Computed values

When YbCl2 (Pbca) is measured, a = 6.7, b = 13.18, c = 6.96 Å (diffraction, on the paper's own axes). With vdW-DF-cx, we obtain for YbCl2 (ytterbium(II) chloride) in Pbca a cell length a of 6.571 Å, a length of lattice vector b of 12.773 Å and a c of 6.869 Å.

With HSE, we obtain for (NH4)6Sb4(SO4)3F12 in P3 (remark: of the electrons alone, at long wavelengths) a real part of the refractive index of 1.53 and a birefringence of 0.00812.

When ZnCr2O4 (Fd-3m) is measured, the formation enthalpy is -1548.1 kJ/mol (298 K). With HSEsol, we obtain for ZnCr2O4 in Fd-3m a formation energy from the elements of -2.28 eV atom⁻¹.

Calculations on K2Hg(CN)4 in Fd-3m with revTPSS yield a shear modulus of a randomly oriented polycrystal of 3.48 GPa, an isotropic Young's modulus of 9.62 GPa, an isotropic transverse contraction ratio of 0.384, an elastic stiffness constant C11 of 19.5 GPa, an elastic stiffness constant C12 of 11.0 GPa and an elastic stiffness constant C13 of 11.0 GPa.